DFT results

r2SCAN+D4 gives ZnGe₁₅Si₁₆S₄₈ in P1 a volume per atom of 23 Å3/atom. HSE06 gives ordered Mg₀.₂₅Zn₀.₇₅O in Cm a volume per atom of 12 Å3/atom. Measurements on Cr3Si (Pm-3n) find a volume of 11.81 Å³/atom (diffraction). r²SCAN gives Cr3Si in Pm-3n (no spin) a volume per atom of 11 Å3/atom. r²SCAN gives Ag2CdSiS4 in I-42m a volume per atom of 22 Å3/atom. r²SCAN gives FeGe₁₅Te₈Se₈ in P1 a volume per atom of 26 Å3/atom. r2SCAN+rVV10 predicts that ordered Ga₀.₈₇₅Al₀.₁₂₅P in F-43m has a volume per atom of 20 Å3/atom. r2SCAN+rVV10 predicts that europium(III) iodide in Cmcm has a volume per atom of 38 Å3/atom. In the lab, BaIrO3 (Pm-3m) shows a volume of 13.79 Å³/atom (diffraction). r2SCAN+rVV10 gives barium iridate in C2/c a volume per atom of 14 Å3/atom. PBEsol predicts that Ti₃Si in Cmcm has a volume per atom of 16 Å3/atom. r2SCAN-L predicts that OsAl₂ in I4/mmm has a volume per atom of 14 Å3/atom. r2SCAN+rVV10 gives SrHgPb in P6₃mc a volume per atom of 30 Å3/atom. r²SCAN gives Ba2GeAs2 in P21/c a volume per atom of 33 Å3/atom. r²SCAN gives Tb2Ir2Hg in Immm a volume per atom of 21 Å3/atom. Experimentally, PrCd3P3 (P63/mmc) has a volume of 23.51 Å³/atom (diffraction). r²SCAN predicts that PrCd3P3 in P63/mmc has a volume per atom of 24 Å3/atom. HSE06 gives Hf₄PdC₃ in R-3m a volume per atom of 14 Å3/atom. r²SCAN gives V₁₅CuC₈ in Cm a volume per atom of 11 Å3/atom. Experiment gives ScH2 (Fm-3m) a volume of 9.12 Å³/atom (diffraction). r²SCAN gives fluorite-type scandium dihydride in Fm-3m a volume per atom of 9 Å3/atom. r2SCAN+rVV10 gives Ag₂HgSnTeSe₃ in Cm a volume per atom of 29 Å3/atom. r2SCAN+rVV10 gives ZrNiBi in F-43m a volume per atom of 20 Å3/atom. In the lab, KTaO3 (Pm-3m) shows a volume of 12.69 Å³/atom (298 K, diffraction). r²SCAN predicts that KTO in Pnma has a volume per atom of 15 Å3/atom. r²SCAN gives MnGa2 in P-1 a volume per atom of 15 Å3/atom. r²SCAN predicts that Ba₃AlO₅ in Pnma has a volume per atom of 17 Å3/atom. In experiments on Ag4CdGe2S7 (Cc), the volume is 22.37 Å³/atom (diffraction). HSE06 predicts that Ag₄CdGe₂S₇ in Cc has a volume per atom of 23 Å3/atom. r²SCAN predicts that CaPd3Sb2 in C2/m has a volume per atom of 21 Å3/atom. r²SCAN gives Ag₈IrV₇F₄₈ in P-1 a volume per atom of 14 Å3/atom. In the lab, SrNb8O14 (Pbam) shows a volume of 12.34 Å³/atom (diffraction). r²SCAN gives SrNb₈O₁₄ in Pbam a volume per atom of 12 Å3/atom. r²SCAN gives ZrCoSi in Imm2 a volume per atom of 15 Å3/atom. In experiments on ScS (Fm-3m), the volume is 17.23 Å³/atom (diffraction). r2SCAN+rVV10 predicts that rock-salt scandium monosulfide in Fm-3m has a volume per atom of 18 Å3/atom. r²SCAN gives quaternary Heusler VFeCoAl a volume per atom of 12 Å3/atom. HSEsol gives Cs₈Sm₇Ge₈SbSe₃₂ in P1 a volume per atom of 31 Å3/atom. Measurements on Sc2(SeO3)(SeO4)(TeO3) (P21/c) find a volume of 14.64 Å³/atom (298 K, diffraction). r2SCAN+rVV10 predicts that Sc₂(SeO₃)(SeO₄)(TeO₃) in P2₁/c has a volume per atom of 14 Å3/atom. r²SCAN predicts that La₅B₄N₉ in Pbcm has a volume per atom of 13 Å3/atom.